Calculated properties

Q: What does DFT (r2SCAN) give for ScGaSiO5 (space group C2/m, monoclinic)?
A: The D_calc is 3.55 g/cm3, the energy above the convex hull of competing phases is 64 meV atom⁻¹ and the cohesive energy is 6.17 eV atom⁻¹.

Q: What does DFT (r2SCAN) give for Sr4CoN3 (space group Pmmm, orthorhombic)?
A: The magnetic moment per atom is 0.01 μB per atom.

Q: What does r2SCAN+rVV10 give for NaCd6Al5As4S8 (space group R3m, rhombohedral)?
A: The volume is 23.8 Å3/atom.

Task: estimate the HSE06+D3 result for Y2CoSnO6 (space group P21/c).
Answer: largest local moment 2.55 μB, spontaneous magnetization 0.00 T and E(lowest non-FM order) − E(FM) -67 meV per magnetic atom

Q: What does DFT (r2SCAN) give for BeB3N4 (space group P-43m, cubic)?
A: The magnetic moment per atom is 0.00 μB per atom.

Task: estimate the DFT (r2SCAN) result for Ni2AlB3 (space group P6_3/mmc, hexagonal).
Answer: formation energy from the elements 0.07 eV atom⁻¹

Task: estimate the DFT (r2SCAN) result for Li3Mn4N4 (space group I-42m, tetragonal).
Answer: incompressibility 114 GPa

Task: estimate the DFT (r2SCAN) result for IrO3 (iridium trioxide) (space group Fd-3m, cubic).
Answer: volume 15.7 Å3/atom

Task: estimate the r2SCAN+rVV10 result for Mg5P2Te2 (space group P-4m2, tetragonal).
Answer: formation energy from the elements -0.84 eV atom⁻¹

Task: estimate the r2SCAN+U+rVV10 result for NiW2O7 (space group P2/c, monoclinic).
Answer: magnetic moment per atom 0.00 μB per atom

Q: What does DFT (r2SCAN) give for In4C (space group P-3)?
A: The D_calc is 6.74 g/cm3, the cohesive energy is 3.42 eV atom⁻¹ and the density of states at the Fermi energy is 0.36 per eV per atom.

Q: What does r2SCAN+U+rVV10 give for LaFeSnO5 (space group Pbam, orthorhombic)?
A: The formation energy from the elements is -2.49 eV atom⁻¹.

Task: estimate the DFT (r2SCAN) result for MnSb (manganese antimonide) (space group F-43m, cubic).
Answer: D_calc 4.92 g/cm3, energy above the convex hull of competing phases 323 meV atom⁻¹, cohesive energy 2.80 eV atom⁻¹ and density of states at the Fermi energy 0.36 per eV per atom
When MnSb (hexagonal, P63/mmc) is measured, the density is 6.9 g/cm³ (298 K).

Task: estimate the DFT (r2SCAN) result for Mn3Co2 (space group R-3m, rhombohedral).
Answer: shear modulus of elasticity 80 GPa and E-modulus 196 GPa

Task: estimate the hybrid DFT (HSE06) result for CaCu3Ge4O12 (space group Im-3, cubic).
Answer: calculated minimum direct band gap 4.02 eV

Task: estimate the r2SCAN+rVV10 result for NiAu4S3 (space group Pm, monoclinic).
Answer: volume 17.7 Å3/atom

Task: estimate the DFT (r2SCAN) result for Li2C2O4·8H2O (space group P-1).
Answer: magnetic moment per atom 0.00 μB per atom

Q: What does DFT (r2SCAN) give for MgCoAlGeO6 (space group R-3, rhombohedral)?
A: The magnetic moment per atom is 0.00 μB per atom.

Q: What does hybrid DFT (HSE06) give for Mg6Mo2O9 (space group P-31m, trigonal)?
A: The volume is 9.9 Å3/atom.

Q: What does DFT (r2SCAN) give for chalcopyrite silver aluminum telluride?
A: The volume is 30.7 Å3/atom.
Experiment gives it a volume of 29.31 Å³/atom (diffraction).

Q: What does DFT (r2SCAN) give for a (001) slab of MnCu2 (space group Cmme, orthorhombic)?
A: The electron work function is 4.34 eV.

Task: estimate the PET-OMat, harmonic, on a structure that the potential relaxed and DFT didn't result for SmBe2ScS5 (space group Cm).
Answer: lowest zone-center optical phonon frequency (MLIP, imaginary shown as negative) 16 cm^-1, MLIP highest zone-center phonon frequency without the non-analytical correction 656 cm^-1, lowest cell-doubling zone-boundary phonon frequency (MLIP, imaginary modes shown as negative) 8 cm^-1, imaginary soft-mode frequency from an ML potential (most negative value, 0 if none) 0 cm^-1, maximum phonon frequency (machine-learning potential) 674 cm^-1 and first moment of the normalised phonon DOS from a machine-learned potential 278 cm^-1

Q: What does DFT (r2SCAN) give for Cs2Ca9S9BrCl (space group P4/mmm)?
A: The D_calc is 2.86 g/cm3, the energy above the convex hull of competing phases is 71 meV atom⁻¹ and the cohesive energy is 4.57 eV atom⁻¹.

Task: estimate the r2SCAN+rVV10 result for Hg2AuInTe4 (space group I-42m).
Answer: D_calc 7.52 g/cm3, energy above the convex hull of competing phases 36 meV atom⁻¹, cohesive energy 2.45 eV atom⁻¹ and density of states at the Fermi energy 0.00 per eV per atom

Q: What does r2SCAN+rVV10 give for Sr2SnC3 (space group Pbam, orthorhombic)?
A: The formation energy from the elements is -0.30 eV atom⁻¹.

Task: estimate the hybrid DFT (HSE06) result for AlPO4 (aluminum phosphate) (space group I-4, tetragonal).
Answer: calculated energy gap 7.79 eV
Measurements on AlPO4 (phase not stated) find an optical gap of 8.1 eV.

Task: estimate the r2SCAN+rVV10 result for ZrMo2O8 (zirconium molybdate) (space group C2/m, monoclinic).
Answer: magnetic moment per atom 0.00 μB per atom

Task: estimate the DFT (r2SCAN) result for V4SiS8 (space group F-43m, cubic) (remark: the magnetic order is undecided).
Answer: magnetic moment per atom 0.00 μB per atom

Task: estimate the DFT (r2SCAN) result for FeIn4Si5 (space group P3m1) (remark: the magnetic order is undecided).
Answer: magnetic moment per atom 0.01 μB per atom

Task: estimate the diffusion Monte Carlo on cohesion (with LDA's fixed nodes, against r2SCAN) result for B2O3 (boron oxide) (space group Pbcn, orthorhombic).
Answer: DMC correction to the cohesive energy -0.03 eV atom⁻¹

Task: estimate the DFT (r2SCAN) result for Zr2CN (space group R-3m, rhombohedral).
Answer: D_calc 6.88 g/cm3, energy above the convex hull of competing phases 8 meV atom⁻¹, cohesive energy 7.47 eV atom⁻¹ and density of states at the Fermi energy 0.25 per eV per atom

Task: estimate the DFT (r2SCAN) result for Sc2ZrNi3Si3 (space group P-6m2).
Answer: formation energy from the elements -0.85 eV atom⁻¹